Simulation summary

intermetallic Fe2CoNi (P4/mmm), using the Fe2CoPd cell parameters
functional: EAM (force field)
lowest zone-center optical phonon frequency (negative if imaginary): 147.6 cm^-1

intermetallic MgLa6Al (P4/mmm)
functional: PET-OMAD-S (machine-learned potential)
bulk modulus B_0: 35 GPa

intermetallic Ta2Mo2Co11Ni (Amm2), under biaxial strain of -0.75% in the (001) plane
functional: MACE-MPA-0 (machine-learned potential)
average volume per atom: 11.8 Å^3/atom

intermetallic Fe7Co (P-6m2)
functional: MACE-MPA-0 (machine-learned potential)
remark: without LO-TO splitting
top zone-centre optical mode: 155 cm^-1

MoVS4 (molybdenum vanadium sulfide) (P-6m2), under 2 GPa pressure
functional: rev-vdW-DF2
net spin moment: 0.11 μB per atom

Zn2SeTe (R3m), uniaxial strain ∥ [0001]: +2%
functional: r2SCAN
theoretical energy gap: 1.00 eV
measured: unstrained ZnSe0.5Te0.5 (alloy, F-43m): band gap = 2.3 eV

TiS3 (titanium sulfide) (P2_1/m), using the HfS3 cell parameters
functional: PBE+D3(BJ)
theoretical energy gap: 0.49 eV
measured: unstrained TiS3 (P21/m): band gap = 0.9 eV (77 K, photocurrent spectroscopy)

SrAl2HfO6 (strontium aluminum hafnium oxide) (P-3m1)
functional: LDA
remark: doubtful: it includes the strain energy of another functional's geometry
formation energy: -3.28 eV per atom